{"compound": "Pb4MgSe4Te", "space_group": "Imm2", "system": "in the unit cell of Hg4MgSe4Te", "method": "mBEEF", "remark": "doubtful: the gap is so narrow that the bands may be crossed or inverted", "computed minimum direct energy gap [eV]": 0.035}
{"compound": "CsPd2H", "space_group": "Fd-3m", "method": "PBEsol0", "computed minimum direct energy gap [eV]": 2.669}
{"compound": "stannite CuZn2InS4", "system": "uniaxial strain ∥ [110]: +2.4%, transverse dimensions constant", "method": "r2SCANh", "computed minimum direct energy gap [eV]": 1.783}
{"compound": "ScPb2NbO6", "space_group": "Amm2", "experiment": "ScPb2NbO6 (alloy, Pm-3m): band gap 3.2 eV (optical absorption edge)", "method": "PBEsol", "computed minimum direct energy gap [eV]": 2.662}